* Sr₃Ag₂Zn₂Sb₄ (P3̄m1, no. 164): DFT-PBEsol single-crystal elastic constant C33 58.26 GPa, single-crystal elastic constant C44 17.01 GPa, ν_VRH 0.296, polycrystalline P-wave velocity 3.590 km/s, polycrystalline transverse sound velocity 1.934 km/s, θD from elastic constants 213.7 K
* CdZn₄O₅ (Immm, no. 71), uniaxially strained by +3% along [010]: DFT-r2SCAN atomic volume 10.6 Å³ per atom
* Bi3SbSeTe5 (R3m), at 0.5 GPa: HSE06+D3 a-axis length 4.292 Å, unit-cell parameter c 60.84 Å, mass density 7.522 g/cm^3, mean nearest-neighbour (NN) spacing 3.016 Å, smallest first-neighbour distance of antimony 2.984 Å, d_max from Sb to its first coordination shell 3.133 Å
* VPd₃ (Pm3̄m, no. 221): DFT-r2SCAN atomic volume 14.6 Å³ per atom [measured: VPd3 (I4/mmm): volume = 14.34 Å³/atom (diffraction)]
* Al₄Se₄TeS (Pmm2, no. 25): CHGNet 0.3.0 (machine-learned potential) atomic volume 28.1 Å³ per atom
* AgSc₂CSn (P4/mmm, no. 123): LAK atomic volume 18.9 Å³ per atom
* Nb₃W₃Ga₂ (R32, no. 155), +0.5% equibiaxial strain in (112̄0): CHGNet 0.3.0 (machine-learned potential) atomic volume 16.8 Å³ per atom
* HfZr₂Ru₄Ge₂Si₂ (Immm, no. 71): BLYP (remark: doubtful: it includes the strain energy of another functional's geometry) formation energy per atom -0.54 eV atom⁻¹
* Ag₂TeCl₆ (R3̄, no. 148), -0.5% equibiaxial strain in (112̄0): HSE06+D3(BJ) calculated band-gap energy 3.46 eV
* Cd2BiPO6 (Cmc21): DFT (LDA) electron effective mass 1.01 m₀
* Cd₆S₂SeTe₃ (Cm, no. 8), -1% equibiaxial strain in (001): mTASK electron effective mass 0.17 m₀
* ZrSi₂ (P6₂22, no. 180): DFT (LDA) density of states N(E) averaged over approximately EF ± 0.2 eV 0.428 states/eV per atom
* Cs₃OsO₄ (I4/mmm, no. 139): DFT-r2SCAN a-axis length 6.850 Å, unit-cell parameter c 7.903 Å, mass density 5.848 g/cm^3, mean nearest-neighbour (NN) spacing 2.323 Å
* Hf₅FeZn₄ (P4/mmm, no. 123): DFT-PBEsol single-crystal elastic constant C44 65.05 GPa, ν_VRH 0.330, polycrystalline P-wave velocity 4.111 km/s, polycrystalline transverse sound velocity 2.072 km/s, θD from elastic constants 269.8 K
* PdTi₇Ge₄ (P3̄m1, no. 164): DFT-PBEsol atomic volume 15.2 Å³ per atom
* Al₃GaO₄ (C2, no. 5), biaxially strained by +2% in the (001) plane, cell otherwise fixed: DFT-PBEsol optical absorption threshold at 10 per micron 2.609 eV, reflectivity at 589 nm 17.45 %, refractive index n (λ = 589 nm) 2.435, absorption index k at 589 nm 0.000, refractive index n (λ = 193 nm) 2.100, absorption index k at 193 nm 0.965
* MgZnGa₂Al₂O₈ (Imm2, no. 44): evGW0@r2SCAN optical absorption threshold at 10 per micron 7.041 eV, reflectivity at 589 nm 6.828 %, refractive index n (λ = 589 nm) 1.708, absorption index k at 589 nm 0.000, refractive index n (λ = 193 nm) 1.975, absorption index k at 193 nm 0.026
* marcasite RhN₂: PBEsol+DMFT largest long-lived d-shell local moment in the paramagnetic state 0.118 μB, maximum instantaneous local moment of a d shell 1.258 μB, mass enhancement m*/m 1.101
* SiO₂ (I4₁/amd, no. 141): DFT-r2SCAN calculated minimum vertical band gap 6.534 eV [measured: SiO2 (P42/mnm): optical gap = 8.75 eV (single crystal, 290 K, optical absorption threshold)]
* BaSrCa₂Te₈ (P422, no. 89): DFT-r2SCAN hole eff. mass (directional harmonic avg.) 0.348 m₀
* Mg₄AuCu₂Al (C2/m, no. 12), sheared by +2.25% between the [100] and [010] axes: DFT-HSE06 calculated band-gap energy 0.00 eV
* TlGaCl6 (C2): HSE06+D3 optical absorption threshold at 10 per micron 4.183 eV, reflectivity at 589 nm 9.852 %, refractive index n (λ = 589 nm) 1.915, absorption index k at 589 nm 0.000, refractive index n (λ = 193 nm) 1.839, absorption index k at 193 nm 0.681
* BaVCl₆ (R3̄, no. 148), FM configuration: BLYP maximum site-projected spin moment 0.916 μB
* Zr₂TiHfS₈ (P3̄m1, no. 164): rev-vdW-DF2 mass density 4.300 g/cm^3, mean nearest-neighbour (NN) spacing 2.527 Å, a-axis length 3.586 Å, unit-cell parameter c 23.07 Å, mean distance d_avg of the 6 nearest atoms from the Hf site 2.537 Å
* FeZn₃O₄ (Amm2, no. 38), up-up-down spin configuration: DFT-HSE06 maximum site-projected spin moment 3.596 μB
* Co2Rh3NiAl6 (Pm): PET-OMat-S (machine-learned potential) formation energy per atom -0.83 eV atom⁻¹
* MnFe₃ (Pmmn, no. 59): MEAM (force field) minimum optical phonon frequency ω_min at the Γ point (imaginary modes negative) 114.8 1/cm
* MnPd11 (Immm), -1.6% biaxial strain in the (001) plane: DFT-PBEsol (remark: not the ground state) a-axis length 3.803 Å, unit cell dimension b 7.622 Å, unit-cell parameter c 11.87 Å, mass density 11.84 g/cm^3, mean nearest-neighbour (NN) spacing 2.681 Å, smallest first-neighbour distance of palladium 2.654 Å
* NbNi (Pmma, no. 51), uniaxially strained by -1.2% along [001]: DFT-PBEsol calculated band-gap energy 0.00 eV
* FeIr6Cu (P4/mmm): DFT (LDA) density of states N(E) averaged over approximately EF ± 0.2 eV 1.169 states/eV per atom, maximum site-projected spin moment 0.000 μB
* Hf₂Pt₂S₆TeSe (P1, no. 1): r2SCAN+D3(BJ) (remark: doubtful) electron effective mass 0.38 m₀
* Hf₄MnPd₃ (P4/mmm, no. 123), same cell size and shape as Ti₄MnPd₃: DFT-r2SCAN mean nearest-neighbour (NN) spacing 2.676 Å, mean distance between the Hf site and its first-shell neighbors 2.784 Å